Calculated properties

Task: estimate the HSE06 result for rhombohedral TlBiO₃ in R3c, no. 161 (temperature: 300).
Answer: lattice thermal conductivity along c at 300 K by the Boltzmann equation in HSE06 2.16 W/(m K)

Task: estimate the HSE06 result for MgPtO3 in R-3 (temperature: 300).
Answer: lattice thermal conductivity along c at 300 K by the Boltzmann equation in HSE06 13.36 W/(m K)

Task: estimate the HSE06 result for HgAl2SnAs4 in I-42m (temperature: 300, grain: 50).
Answer: lattice thermal conductivity along c at 300 K by the Boltzmann equation in HSE06 5.16 W/(m K) and share of the lattice thermal conductivity in HSE06 at 300 K that is left in grains of 50 nm 40 %

Task: estimate the HSE06 result for delafossite copper aluminum dioxide in R3̄m, no. 166 (temperature: 300).
Answer: lattice thermal conductivity along c at 300 K by the Boltzmann equation in HSE06 76.83 W/(m K)
Experimentally, CuAlO2 (R-3m) has a thermal conductivity of 3.5 W/(m K) (delafossite, 298 K).

Q: What does HSE06 give for triclinic ordered TlPbCuGe₀.₅Si₀.₅O₄ in P1̄, no. 2 (temperature: 300)?
A: The lattice thermal conductivity along c at 300 K by the Boltzmann equation in HSE06 is 0.30 W/(m K).

Q: What does HSE06+D3 give for rhombohedral GaSiS in R3̄m, no. 166 (temperature: 300)?
A: The lattice thermal conductivity along c at 300 K by the Boltzmann equation in HSE06 is 3.86 W/(m K).

Q: What does HSE06 give for β-YPS (temperature: 300)?
A: The lattice thermal conductivity along c at 300 K by the Boltzmann equation in HSE06 is 9.69 W/(m K).
In experiments on it, the thermal conductivity is 5.4 W/(m K) (295 K).

Task: estimate the HSE06 result for monoclinic HfB₂O₅ in P2₁, no. 4 (temperature: 300).
Answer: lattice thermal conductivity along c at 300 K by the Boltzmann equation in HSE06 10.96 W/(m K)

Q: What does HSE06 give for trigonal Ba₄Lu₄HfO₁₂ in P3̄, no. 147 (temperature: 300)?
A: The lattice thermal conductivity along c at 300 K by the Boltzmann equation in HSE06 is 3.47 W/(m K).

Task: estimate the HSE06 result for Mg6GeO8 in Fm-3m (temperature: 300).
Answer: lattice thermal conductivity along c at 300 K by the Boltzmann equation in HSE06 13.77 W/(m K) and rise in the lattice thermal conductivity in HSE06 at 300 K with one isotope of each element 2.6 %

Task: estimate the HSE06 result for rhombohedral Si₂O₃Br₂ in R3, no. 146 (temperature: 300).
Answer: lattice thermal conductivity along c at 300 K by the Boltzmann equation in HSE06 0.83 W/(m K)

Q: What does HSE06 give for Be2GeS4 in P-42m (temperature: 300, grain: 20)?
A: The lattice thermal conductivity along c at 300 K by the Boltzmann equation in HSE06 is 31.53 W/(m K).

Task: estimate the HSE06 result for orthorhombic Ca₂HgAsP in Cmc2₁, no. 36 (temperature: 300).
Answer: lattice thermal conductivity along c at 300 K by the Boltzmann equation in HSE06 0.78 W/(m K)

Q: What does HSE06 give for tetragonal Zn₂PtO₄ in P4₁22, no. 91 (temperature: 300)?
A: The lattice thermal conductivity along c at 300 K by the Boltzmann equation in HSE06 is 21.34 W/(m K).

Task: estimate the HSE06 result for monoclinic BaPbLa₂Ga₂O₈ in P2₁, no. 4 (temperature: 300).
Answer: lattice thermal conductivity along c at 300 K by the Boltzmann equation in HSE06 1.28 W/(m K)

Task: estimate the HSE06 result for Mg3Ta6O11 in P-3m1 (temperature: 300).
Answer: lattice thermal conductivity along c at 300 K by the Boltzmann equation in HSE06 15.00 W/(m K)

Q: What does HSE06 give for monoclinic BaPbAl₄O₈ in Pm, no. 6 (temperature: 300)?
A: The lattice thermal conductivity along c at 300 K by the Boltzmann equation in HSE06 is 2.00 W/(m K).

Q: What does HSE06 give for h-MgO in P63/mmc (temperature: 300, grain: 20)?
A: The lattice thermal conductivity along c at 300 K by the Boltzmann equation in HSE06 is 121.80 W/(m K).
When MgO (Fm-3m) is measured, the thermal conductivity is 36 W/(m K) (approximate value).

Q: What does HSE06 give for trigonal KGa₄AlSnP₆ in P3m1, no. 156 (temperature: 300)?
A: The lattice thermal conductivity along c at 300 K by the Boltzmann equation in HSE06 is 2.28 W/(m K).

Q: What does HSE06 give for monoclinic Be₂B₂O₅ in Cm, no. 8 (temperature: 300)?
A: The lattice thermal conductivity along c at 300 K by the Boltzmann equation in HSE06 is 66.56 W/(m K).

Task: estimate the HSE06 result for cubic Be₄PoTe₃ in P4̄3m, no. 215 (temperature: 300).
Answer: lattice thermal conductivity along c at 300 K by the Boltzmann equation in HSE06 44.49 W/(m K)

Q: What does HSE06 give for monoclinic Cs₂I₄O₁₁ in P2₁, no. 4 (temperature: 300)?
A: The lattice thermal conductivity along c at 300 K by the Boltzmann equation in HSE06 is 0.62 W/(m K).

Task: estimate the HSE06 result for ThPtSn in F-43m (temperature: 300).
Answer: lattice thermal conductivity along c at 300 K by the Boltzmann equation in HSE06 5.78 W/(m K)

Task: estimate the HSE06 result for orthorhombic ZrSn₃O₈ in Pmmm, no. 47 (temperature: 300).
Answer: lattice thermal conductivity along c at 300 K by the Boltzmann equation in HSE06 44.51 W/(m K)

Task: estimate the HSE06 result for cubic Be₄TeO₇ in F4̄3m, no. 216 (temperature: 300).
Answer: lattice thermal conductivity along c at 300 K by the Boltzmann equation in HSE06 73.17 W/(m K)

Q: What does HSE06 give for MgS in F-43m (temperature: 300)?
A: The lattice thermal conductivity along c at 300 K by the Boltzmann equation in HSE06 is 42.28 W/(m K).

Task: estimate the HSE06 result for O3-NaScO₂ in R3̄m, no. 166 (temperature: 300).
Answer: lattice thermal conductivity along c at 300 K by the Boltzmann equation in HSE06 6.58 W/(m K)

Task: estimate the HSE06 result for rhombohedral KLuMg₄S₆ in R3̄m, no. 166 (temperature: 300).
Answer: lattice thermal conductivity along c at 300 K by the Boltzmann equation in HSE06 1.97 W/(m K)

Task: estimate the HSE06 result for monoclinic lanthanum dititanate in P2₁, no. 4 (temperature: 300).
Answer: lattice thermal conductivity along c at 300 K by the Boltzmann equation in HSE06 1.11 W/(m K)

Q: What does HSE06 give for monoclinic Be₂Zn₇As₆ in P2₁, no. 4 (temperature: 300)?
A: The lattice thermal conductivity along c at 300 K by the Boltzmann equation in HSE06 is 2.12 W/(m K).

Task: estimate the HSE06 result for tetragonal LiCu₂VS₄ in P4̄2m, no. 111 (temperature: 300).
Answer: lattice thermal conductivity along c at 300 K by the Boltzmann equation in HSE06 3.60 W/(m K)

Q: What does HSE06 give for tetragonal Cs₂CdSnTe₄ in I4̄2m, no. 121 (temperature: 300)?
A: The lattice thermal conductivity along c at 300 K by the Boltzmann equation in HSE06 is 1.09 W/(m K).